formula	symmetry	case	experiment	method	calculated VBM–CBM gap [eV]
hcp Cd	P63/mmc	at 6 GPa	Cd (P63/mmc) at ambient pressure: band gap = 0 eV (a metal, no gap)	r²SCAN+SOC	0.00
Cu2Sn	Fm-3m, no. 225	-	-	r²SCAN	0.00
KHI2	I4/mcm, no. 140	-	-	HSE	4.69
Ge3PO4F3	P1, no. 1	-	-	HSE	5.45